Calculated properties

crystal	symmetry	system	experiment	theory	remark	result
CoNi4Si10	Immm	-1.2% equibiaxial strain in (001)	-	PET-OMat-S (machine-learned potential)	-	strain energy Es 2.435 meV/atom; mean in-plane stress (negative in compression) -2.574 GPa
Fe8CoNi3	P-3m1	-	-	EAM (force field)	-	average volume per atom 11.4 Å³ per atom
ordered Sc0.5In0.5N	R-3m	-	-	LDA	-	bulk modulus B0 210 GPa
Na2GeO2	C2/c	-	-	PBE	doubtful; without LO-TO splitting	maximum zone-center phonon frequency (no LO-TO splitting) 562 1/cm
6H-CdI2	P-3m1	-3% equibiaxial strain in (0001)	CdI2 (P63mc): smallest direct gap = 3.8 eV (at an unstated temperature, by optical reflectivity, on a single crystal)	PBE+D3(BJ)	-	calculated smallest valence-to-conduction band gap at the same k-point 2.233 eV
ordered K0.5Li0.5NbO3	R3m	+0.8% equibiaxial strain in (0001)	-	PBEsol	-	calculated smallest valence-to-conduction band gap at the same k-point 2.136 eV
rutile (TiO2)	-	-0.75% equibiaxial strain in (001)	unstrained TiO2 (anatase, I41/amd): electron mass = 1 m_e (single crystal)	PBE	doubtful	electron effective mass 0.84 mₑ
CaTiCd4Sb4	P2/m	ε_[010] = +1.2%, uniaxial	-	PET-OMat-S (machine-learned potential)	-	strain energy Es 0.354 meV/atom; uniaxial stress (+ tensile, − compressive) 0.294 GPa
Li4AgI5	I4/mmm	-	-	PBE	-	formation energy per atom -1.09 eV/atom
IrMoO5	Amm2	+1.5% equibiaxial strain in (001)	-	MACE-MPA-0 (machine-learned potential)	-	strain energy Es 7.453 meV/atom; mean in-plane stress (negative in compression) 5.660 GPa
TiCoAgAl	P4mm	-	-	WC	-	density of electronic states g(E) within roughly 0.2 eV on either side of the Fermi level 0.882 states/eV per atom
simple cubic Si	-	+2% equibiaxial strain in (111)	-	PW91	-	density of electronic states g(E) within roughly 0.2 eV on either side of the Fermi level 0.446 states/eV per atom; mean magnitude of the group velocity on the Fermi surface 12.52 10⁵ m/s
Al2B4N3P3	Cm	-	-	PBEsol	-	average first-shell bond length around the Al site 1.874 Å
Pt2NiCu9	P4/mmm	-1% equibiaxial strain in (110)	-	LDA	-	cell parameter a 3.612 Å; c-axis length 10.57 Å; ρ 12.29 g/cm3; average nearest-neighbor distance 2.486 Å; d_min(Ni–first shell) 2.446 Å; distance from Ni to its farthest first-shell neighbor 2.581 Å
HfSi3C2Ge2	P3m1	-	-	r2SCAN+rVV10	-	average volume per atom 14.9 Å³ per atom
CsBSe3	P21/c	ε_[010] = -3%, uniaxial	unstrained CsBSe3 (P21/c): volume = 28.56 Å³/atom (diffraction)	PBEsol	-	average volume per atom 28.1 Å³ per atom
MgNi2Mn2O8	Cmce	-	-	PBE+U	-	cell parameter a 6.013 Å; length of lattice vector b 11.43 Å; c-axis length 8.248 Å
AlNi	R-3m	+3% biaxial strain in the (0001) plane	-	PBE	-	density of electronic states g(E) within roughly 0.2 eV on either side of the Fermi level 0.394 states/eV per atom; mean magnitude of the group velocity on the Fermi surface 6.512 10⁵ m/s; strain energy Es 16.57 meV/atom; mean in-plane stress (negative in compression) 6.933 GPa
K2MnCrF7	Imma	-	-	r2SCAN	-	net spin moment 0.73 μB/atom
ordered ZnS0.8Se0.2	R3m	ε_[0001] = -2%, uniaxial	-	PBEsol	-	strain energy Es 2.998 meV/atom; uniaxial stress (+ tensile, − compressive) -2.345 GPa
ordered Na0.5Li0.5LaHf2O6	P1	-	-	WC	doubtful: it includes the strain energy of another functional's geometry	formation energy per atom -3.30 eV/atom
Cs2TiGe3O9	P63/m	-	-	PBE	-	electron effective mass 0.90 mₑ
4H-SiC	P63mc	+1.2% equibiaxial strain in (0001)	unstrained SiC (4H, P63mc): electronic permittivity = 6.78 (along c)	PBE	-	min. optical phonon freq. at Γ (imag. as negative) 190.6 1/cm; relative permittivity εr (electronic contribution, averaged over directions) 7.158
HP3-SiS2	-	-1.5% equibiaxial strain in (001)	-	PBEsol0	-	calculated smallest valence-to-conduction band gap at the same k-point 4.386 eV
In2Ga3AlAs6	Cm	ε_[100] = -1%, uniaxial	-	PBEsol	-	distance from As to its farthest first-shell neighbor 2.613 Å; mean transverse strain ε_trans 0.232 %
Rb2KMnF5	P4/mbm	-	-	PBE+U	-	average volume per atom 20.7 Å³ per atom
InF3	P-3m1	at 12 GPa	-	PBEsol	without LO-TO splitting	maximum zone-center phonon frequency (no LO-TO splitting) 629 1/cm
GaAl2P3	P3m1	-	-	PBE	-	harmonic mean of the directional hole effective masses 0.347 mₑ
GaInAsN	R3m	-	-	SCAN	doubtful: it includes the strain energy of another functional's geometry	formation energy per atom 0.17 eV/atom
ordered Sn0.5Ge0.25Si0.25	P-4m2	-1.5% equibiaxial strain in (001)	-	r2SCAN+rVV10	-	average volume per atom 27.3 Å³ per atom
LiFeMnO4	Imma	-	-	r2SCAN	-	density of electronic states g(E) within roughly 0.4 eV on either side of the Fermi level 0.187 states/eV per atom; spin polarisation near the Fermi level -11.38 %; largest atomic spin magnetic moment 4.038 μ_B
ordered Ta0.5Nb0.5C	P-6	ε_[0001] = +2.25%, uniaxial	-	PBE	-	average volume per atom 12.3 Å³ per atom